Q: What does r2SCAN meta-GGA give for NaCrVF6 (Pc, No. 7)?
A: The highest magnetic moment on any atom is 2.48 μ_B, the spontaneous magnetization is 0.00 T and the energy by which FM order is favored over the best competing order is -7 meV per magnetic atom.

Task: estimate the r2SCAN+rVV10 result for KCr2O4 (P21/m).
Answer: atomic volume 13 Å3/atom

Q: What does r2SCAN meta-GGA give for Mn3Fe2Se6 (C2, No. 5)?
A: The ΔEf is -0.7 eV per atom.

Task: estimate the r2SCAN+U result for Pb2FeF6 (Cmce, No. 64).
Answer: ΔEf -2.5 eV per atom

Task: estimate the HSE06 hybrid DFT result for AcPtP (P63/mmc, No. 194).
Answer: net magnetization 0.0 Bohr magnetons per atom

Q: What does DFT (PBE) give for Ba3MnTe4Br (I4/mcm, No. 140)?
A: The atomic volume is 36 Å3/atom.

Task: estimate the r2SCAN+rVV10 result for Ba2TiPoO6 (R3, No. 146).
Answer: atomic volume 15 Å3/atom

Q: What does r2SCAN meta-GGA give for Pd2Sn4Bi3 (R-3m, No. 166)?
A: The atomic volume is 27 Å3/atom.

In the lab, CaC2 (P-1) shows a volume of 16.32 Å³/atom (diffraction).
Q: What does r2SCAN meta-GGA give for calcium carbide (Pnma, No. 62)?
A: The atomic volume is 16 Å3/atom.

Q: What does r2SCAN+D4 give for lanthanum sulfide bromide (P63mc, No. 186)?
A: The ΔEf is -2.3 eV per atom.

Q: What does r2SCAN meta-GGA give for Al2SiCN2 (Cmc21)?
A: The density is 3.25 g/cm3, the decomposition energy ΔEd (compound minus competing phases) is 38 meV per atom and the atomisation energy per atom is 5.99 eV per atom.

Task: estimate the PBEsol+DMFT at 600 K result for KNiCoF6 (P2/m, No. 10) (double counting: following, kelvin: 600).
Answer: magnetic-ion share of the DMFT DOS at the gap edge where that share is smaller (0 if gapless or if a wide band sets the gap) 66 %

Q: What does DFT-LDA give for Cs2Mn3Te4 (Ibam, No. 72) (compare: mixture)?
A: The band gap calculated within the local density approximation is 0.71 eV.

Task: estimate the r2SCAN meta-GGA result for Mn2SnSeS3 (Amm2, No. 38).
Answer: calculated band gap 0.4 eV

Q: What does r2SCAN meta-GGA give for OsSbAs (P212121)?
A: The density is 11.11 g/cm3, the decomposition energy ΔEd (compound minus competing phases) is 33 meV per atom and the atomisation energy per atom is 4.65 eV per atom.

Q: What does r2SCAN+U give for KTi2F7 (Amm2, No. 38)?
A: The calculated minimum direct band gap is 1.74 eV.

Q: What does r2SCAN+rVV10 give for Y3GaTe6 (Fdd2, No. 43)?
A: The calculated band gap is 0.6 eV.

Task: estimate the r2SCAN+D4 result for HgC2H6 (P21/c).
Answer: net magnetization 0.0 Bohr magnetons per atom

Q: What does DFT (PBE) give for Rb3AgTe2 (Ibam, No. 72)?
A: The ΔEf is -0.8 eV per atom.

Measurements on Hg3AsS4Br (P63mc) find an optical gap of 2.43 eV (taken as an indirect gap, at room temperature, from a Tauc plot of absorption, on a single crystal).
Task: estimate the HSE06 hybrid DFT result for Hg3AsS4Br (P63mc).
Answer: calculated band gap 2.3 eV

Q: What does r2SCAN meta-GGA give for FeHfN2 (R-3m, No. 166)?
A: The highest magnetic moment on any atom is 3.52 μ_B, the spontaneous magnetization is 0.00 T, the Fermi-level spin polarization magnitude is 0.0 % and the energy by which FM order is favored over the best competing order is -35 meV per magnetic atom.

Task: estimate the derived from r2SCAN and from the RPA on formation and cohesion (on PBE's orbitals) result for Na2PtH4 (I4/mmm, No. 139).
Answer: formation energy correction (RPA) 0.07 eV per atom

Task: estimate the DFT (PBE) result for Li2MnF4 (Fd-3m, No. 227).
Answer: ΔEf -2.7 eV per atom

Task: estimate the r2SCANh result for Li15Sb2As3 (P63/mmc).
Answer: net magnetization 0.0 Bohr magnetons per atom